Simulation summary

gallium nitride
functional: PBE
calculated Eg^dir: 1.744 eV
experiment: band gap = 3.5 eV (bulk)

orthorhombic Y3Hf3CoHg2 (Amm2), -2.4% uniaxial strain along [010], other dimensions held
functional: r²SCAN
electronic density of states near the Fermi level (within about 0.2 eV): 1.174 states/eV per atom

trigonal silicon carbide (P3m1)
functional: HSE06@PBE
calculated VBM–CBM gap: 1.49 eV
experiment: SiC (3C): band gap = 2.3 eV (indirect; same value listed for 0 K and room temperature)

tetragonal MgGd2Ge2 (P4/mbm), +1% biaxial strain in the (100) plane
functional: PBEsol
net spin moment: 2.83 μB/atom

monoclinic lithium iron(III) pyrophosphate (P21), -3% uniaxial strain along [001]
functional: SevenNet-l3i5 (machine-learned potential)
remark: not the ground state
volume: 12.1 A^3/atom
experiment: unstrained LiFeP2O7 (P21): volume = 11.60 Å³/atom (diffraction)

rhombohedral MgZnSn2O6 (R3), on the lattice of MgZnGe2O6
functional: r²SCAN
electron band mass: 0.32 m_e

tetragonal W5Mo2 (I4/mmm)
functional: PBE
electronic density of states near the Fermi level (within about 0.2 eV): 0.516 states/eV per atom

monoclinic YGaAl2N4 (Pm), on the lattice of InGaAl2N4
functional: r²SCAN
total (electronic + ionic) dielectric constant: 9.9